BrSe2 (Cm) | r2SCAN+D4 | ΔE_f 0.0 eV atom⁻¹
KMnO2 (Pmma) | harmonic phonons (r2SCAN+U+rVV10, with PBEsol+U's Born charges) | lowest q = 0 optical phonon wavenumber at the r2SCAN+U level (negative for an unstable mode) -63 cm-1 | highest Γ-point phonon frequency without LO-TO splitting (r2SCAN+U) 620 cm-1 | min ω_ph(q) over cell-doubling q (r2SCAN+U, < 0 if imaginary) -49 cm-1 | frequency of the most unstable phonon mode from r²SCAN+U (negative, or 0 if all modes are stable) -63 cm-1 | highest lattice vibrational frequency from r2SCAN with a Hubbard U correction 677 cm-1
GeP (I4mm) | r2SCAN+rVV10 | net magnetization 0.0 μB/atom
B2O3 (P63/m) | HSE06 | calculated band gap E_g 8.5 eV; vs measured: B2O3 (phase not stated): band gap = 9.0 eV
Ir2Ru2Zn (P-3m1) | r2SCAN | net magnetization 0.0 μB/atom
Mg2MnWO6 (R3) | HSE06 | maximum on-site magnetic moment 4.10 Bohr magnetons | saturation magnetic polarisation J_s 0.00 T | magnetic energy difference ΔE = E_other − E_FM (lowest-energy other order) -6 meV per magnetic atom
Eu2HgIr2Sn3 (Cm) | r2SCAN | maximum on-site magnetic moment 6.78 Bohr magnetons | saturation magnetic polarisation J_s 0.88 T | magnitude of the spin polarization at the Fermi level 37 % | magnetic energy difference ΔE = E_other − E_FM (lowest-energy other order) 5 meV per magnetic atom
Li2NiTiO4 (Imma) | r2SCAN+U | net magnetization 0.0 μB/atom
Au3RbSe2 (P-3m1) | r2SCAN | high-frequency dielectric constant ε_∞ (r2SCAN) 5.89
A15 PtTi3 | r2SCAN | ΔE_f -0.7 eV atom⁻¹
CdCsTl3 (P4/nmm) | r2SCAN | theoretical density 8.07 g/cm3 | energy above the convex hull of competing phases 39 meV/atom | E_coh 1.70 eV atom⁻¹ | density of states at the Fermi energy 0.57 per eV per atom
As2Cu4Sr (R-3m) | r2SCAN | volume per atom 17 Å3/atom; vs measured: volume = 17.08 Å³/atom (diffraction)
Ca2MoO6Sr (R3) | r2SCAN | theoretical density 4.38 g/cm3 | energy above the convex hull of competing phases 40 meV/atom | E_coh 5.77 eV atom⁻¹
Al3BO6 (Pmn21) | r2SCAN | net magnetization 0.0 μB/atom
ZrFeSi (Pnma), transition: Curie | PBE force theorem, Monte Carlo | force-theorem Curie point 534 K
BaPtTe2 (Cmcm) | HSE06 | calculated smallest valence-to-conduction band separation at the same k-point 0.81 eV | theoretical density 7.05 g/cm3 | energy above the convex hull of competing phases 122 meV/atom
Ag3C6CoN6-II | HSE06 | calculated band gap E_g 4.7 eV
Tl5Tm2Bi3Te10 (Cmcm) | r2SCAN+rVV10 | rigidity modulus 16 GPa | elastic modulus 42 GPa
Br6CrCs2Li (P-3m1) | r2SCAN+rVV10 | calculated smallest valence-to-conduction band separation at the same k-point 2.36 eV
KNaSb2Sn (I-4m2) | HSEsol | net magnetization 0.0 μB/atom
Cr2CuO7 (C2/c) | r2SCAN+U | ΔE_f -1.4 eV atom⁻¹
orthorhombic ZnGeN2 (Pna21) | r2SCANh | calculated band gap E_g 3.1 eV; vs measured: band gap = 3.4 eV (photoluminescence)
Li3Al3Se4S2 (Pna21) | r2SCANh | calculated smallest valence-to-conduction band separation at the same k-point 4.72 eV | energy above the convex hull of competing phases 4 meV/atom
ClF2Fe (P42/mnm) | r2SCAN+U | volume per atom 15 Å3/atom
CsOH·4H2O (P1) | r2SCAN+rVV10 | net magnetization 0.0 μB/atom
FeInMgS4 (Imma), double counting: fixed, kelvin: 600 | PBEsol+DMFT at 600 K with a fixed double counting | spectral weight on magnetic ions normalised to the total at the poorer edge of the DMFT energy gap, assigned 0 if there is no gap or a broad band sets it 0.0 %
FeNiSi2Zr2 (P-62m) | r2SCAN | rigidity modulus 75 GPa | elastic modulus 193 GPa
K2W3Mo3Se6 (P321) | HSE06 | calculated smallest valence-to-conduction band separation at the same k-point 0.65 eV
O5TeTl4 (P21) | r2SCAN+rVV10 | ΔE_f -1.0 eV atom⁻¹
K2S4SiZn (I-4) | HSE06 | ΔE_f -1.1 eV atom⁻¹
CsPb2BiO6 (C2/m) | r2SCAN | calculated smallest valence-to-conduction band separation at the same k-point 1.82 eV
RbCuF4 (Immm) | r2SCAN | calculated band gap E_g 1.6 eV